{"compound": "As2CoPdSr2", "space_group": "P-6m2", "method": "PBEsol", "bulk modulus K [GPa]": 71}
{"compound": "Ca5Mn8O24Sr3", "space_group": "Pmc21", "method": "r2SCAN", "bulk modulus K [GPa]": 196}
{"compound": "AlMn2Ru2", "space_group": "I4/mmm", "method": "r2SCAN", "bulk modulus K [GPa]": 160}
{"compound": "Cu3(PO4)2", "space_group": "P21/c", "method": "r2SCAN", "bulk modulus K [GPa]": 127}
{"compound": "ZnMn2(PO4)2·H2O", "space_group": "P21/c", "method": "r2SCAN+U", "bulk modulus K [GPa]": 82}
{"compound": "Mn23Si6", "space_group": "Fm-3m", "method": "r2SCAN", "bulk modulus K [GPa]": 104}
{"compound": "BaF6Si", "space_group": "R-3m", "method": "r2SCAN+rVV10", "bulk modulus K [GPa]": 68}
{"compound": "CCoLu", "space_group": "P42/mmc", "method": "r2SCAN", "bulk modulus K [GPa]": 145}
{"compound": "FeO3Tc", "space_group": "Cc", "method": "r2SCAN+U", "bulk modulus K [GPa]": 210}
{"compound": "Mg3VO4", "space_group": "P2/c", "method": "r2SCAN", "bulk modulus K [GPa]": 172}
{"compound": "AgCo4Cu5La2", "space_group": "C2/m", "method": "r2SCAN", "bulk modulus K [GPa]": 105}
{"compound": "zinc-blende MnTe", "method": "r2SCAN+rVV10", "bulk modulus K [GPa]": 42, "observed": "MnTe (F-43m): bulk modulus = 37 GPa (film, from Brillouin-scattering elastic constants)"}
{"compound": "Os9W", "space_group": "P63/mmc", "method": "r2SCAN", "bulk modulus K [GPa]": 417}
{"compound": "Cu2BeO4", "space_group": "Pnma", "method": "r2SCAN", "bulk modulus K [GPa]": 197}
{"compound": "FePtTe3", "space_group": "Pc", "method": "r2SCAN", "bulk modulus K [GPa]": 30}
{"compound": "Fe16O32Ti7", "space_group": "P-4", "method": "r2SCAN+U", "bulk modulus K [GPa]": 146}
{"compound": "BFe4Sm", "space_group": "P6/mmm", "method": "r2SCAN", "bulk modulus K [GPa]": 145}
{"compound": "chalcopyrite CuGaSe2", "space_group": "I-42d", "method": "r2SCAN", "bulk modulus K [GPa]": 70, "observed": "bulk modulus = 71 GPa (chalcopyrite)"}
{"compound": "Ce2O3", "space_group": "P-3m1", "method": "r2SCAN+U", "bulk modulus K [GPa]": 126, "observed": "bulk modulus = 111 GPa (powder, high-pressure X-ray diffraction)"}
{"compound": "Al2MgO4", "space_group": "C2/m", "method": "r2SCAN", "bulk modulus K [GPa]": 129, "observed": "Al2MgO4 (Fd-3m): bulk modulus = 194 GPa (300 K)"}
{"compound": "CsNdTe4", "space_group": "P4/nbm", "method": "r2SCAN+rVV10", "bulk modulus K [GPa]": 29}
{"compound": "Mg2NNbO5Ti", "space_group": "P1", "method": "r2SCAN", "bulk modulus K [GPa]": 171}
{"compound": "Ca4MgNiSi2", "space_group": "I4/mcm", "method": "r2SCAN", "bulk modulus K [GPa]": 50}
{"compound": "BO", "space_group": "Pnnm", "method": "r2SCAN+rVV10", "bulk modulus K [GPa]": 60}